Relaxed structures from a DFT study of interstitial Pd in MoSe2 (P63/mmc)

They can include metastable forms and reference structures, such as a clean host or a free molecule. Learned potentials proposed many of the starting structures, and made any amorphous part.

A periodic cell (Mo18PdSe36, charge +1, net moment 1 μB), relaxed in DD-RSH-CAM:
55
Lattice="9.916 0 0 4.958 8.5875 0 0 0 13.0926" pbc="T T T"
Pd 3.296 1.869 0.468
Se 1.518 0.842 1.735
Se 5.088 0.853 1.734
Se 8.262 0.92 1.733
Se 6.617 3.785 1.736
Se 9.916 3.784 1.734
Se 3.314 3.926 1.735
Se 4.958 6.642 1.732
Se 8.265 6.643 1.733
Se 11.575 6.647 1.726
Mo 3.296 1.864 3.28
Mo 6.627 1.877 3.378
Mo 9.886 1.874 3.378
Mo 4.971 4.745 3.377
Mo 8.262 4.734 3.362
Mo 11.551 4.75 3.371
Mo 6.597 7.569 3.377
Mo 9.921 7.572 3.371
Mo 13.217 7.592 3.369
Se 1.676 0.931 4.966
Se 4.93 0.931 4.964
Se 8.26 0.913 5.016
Se 3.303 3.752 4.962
Se 6.623 3.789 5.011
Se 9.913 3.788 5.009
Se 4.952 6.643 5.016
Se 8.267 6.64 5.008
Se 11.573 6.645 5.015
Se 3.306 1.908 8.098
Se 6.631 1.916 8.102
Se 9.897 1.913 8.102
Se 4.976 4.781 8.102
Se 8.265 4.771 8.133
Se 11.553 4.781 8.101
Se 6.606 7.612 8.101
Se 9.919 7.612 8.099
Se 13.221 7.631 8.129
Mo 1.623 0.938 9.713
Mo 4.997 0.936 9.714
Mo 3.309 3.861 9.717
Mo 8.267 0.966 9.756
Mo 6.61 3.817 9.757
Mo 9.928 3.816 9.756
Mo 4.969 6.678 9.755
Mo 8.268 6.694 9.755
Mo 11.564 6.677 9.753
Se 3.303 1.907 11.226
Se 6.603 1.899 11.385
Se 9.921 1.898 11.384
Se 4.948 4.771 11.386
Se 8.264 4.773 11.389
Se 11.576 4.773 11.387
Se 6.604 7.643 11.384
Se 9.921 7.641 11.385
Se 13.219 7.631 11.387

A periodic cell (Mo18PdSe36), relaxed in DD-RSH-CAM:
55
Lattice="9.916 0 0 4.958 8.5875 0 0 0 13.0926" pbc="T T T"
Pd 3.286 1.893 0.474
Se 1.497 0.868 1.715
Se 5.102 0.887 1.716
Se 8.26 0.96 1.735
Se 6.62 3.824 1.735
Se 9.915 3.82 1.733
Se 3.316 3.973 1.714
Se 4.958 6.675 1.734
Se 8.264 6.68 1.732
Se 11.572 6.681 1.731
Mo 3.296 1.901 3.275
Mo 6.629 1.92 3.384
Mo 9.885 1.915 3.384
Mo 4.975 4.779 3.382
Mo 8.266 4.773 3.367
Mo 11.551 4.782 3.374
Mo 6.6 7.603 3.382
Mo 9.92 7.61 3.374
Mo 13.216 7.629 3.372
Se 8.26 0.95 5.021
Se 1.682 0.971 4.961
Se 4.925 0.973 4.959
Se 3.305 3.779 4.959
Se 6.627 3.827 5.015
Se 9.914 3.824 5.012
Se 4.952 6.678 5.02
Se 8.267 6.678 5.01
Se 11.571 6.68 5.015
Se 3.306 1.909 8.086
Se 6.631 1.917 8.095
Se 9.896 1.914 8.094
Se 4.976 4.782 8.095
Se 8.265 4.772 8.126
Se 11.552 4.782 8.093
Se 6.606 7.612 8.093
Se 9.918 7.613 8.093
Se 13.22 7.631 8.123
Mo 1.627 0.939 9.702
Mo 4.993 0.939 9.704
Mo 8.267 0.965 9.749
Mo 6.61 3.817 9.749
Mo 9.929 3.814 9.748
Mo 3.309 3.857 9.705
Mo 4.97 6.677 9.748
Mo 8.267 6.693 9.748
Mo 11.563 6.676 9.746
Se 3.303 1.906 11.234
Se 6.6 1.899 11.379
Se 9.927 1.896 11.378
Se 4.947 4.765 11.379
Se 8.265 4.771 11.383
Se 11.579 4.767 11.379
Se 6.607 7.646 11.379
Se 9.919 7.643 11.379
Se 13.219 7.63 11.381
